compound, space group, method, K_0 [GPa], lab value
ordered Hf₀.₈Ti₀.₂Se₂, "C2/m, monoclinic", PET-MAD-S 1.6+D3(BJ) (machine-learned potential), 37, -
MoCrS2Se2, P3m1, PBE+D3(BJ), 54, -
HfZrN2, P4/mmm, r²SCAN, 277, -
ordered Ta₀.₅Nb₁.₅O₅, "Pm, monoclinic", GGA-PBE, 21, -
ordered Ta₀.₅Nb₀.₅C, "P6̄m2, hexagonal", GGA-PBEsol, 301, -
litharge (PbO), -, PBE+D3(BJ), 29, "bulk modulus 23.1 GPa (powder, high-pressure X-ray diffraction)"
Sb2SeTe2, C2/m, PET-MAD-S 1.6+D3(BJ) (machine-learned potential), 31, "Sb2SeTe2 (R-3m): bulk modulus 44 GPa (powder, high-pressure X-ray diffraction)"
L10 PtPd, -, SevenNet-0 (machine-learned potential), 185, -
In2Al3As4Sb, R3m, GGA-PBE, 55, -
ordered GeS₀.₇₅Se₁.₂₅, "C2, monoclinic", PET-OMat-S (machine-learned potential), 17, -
periclase (MgO), -, rSCAN, 173, "bulk modulus 167 GPa (rock-salt, extrapolated to the athermal limit)"
SnAl₃Y₂Si, "Cm, monoclinic", GGA-PBEsol, 81, -